First-principles data

Crystal & Symmetry & System & Theory & Cell volume per atom [Å³/atom] & measured \\
\hline
NiAs-type VS & P63/mmc & - & r²SCAN & 13.2 & volume 14.21 Å³/atom (diffraction) \\
Y4Co3Zn & Pmm2 & +0.5% biaxial strain in the (010) plane & MACE-MPA-0 (machine-learned potential) & 21.2 & - \\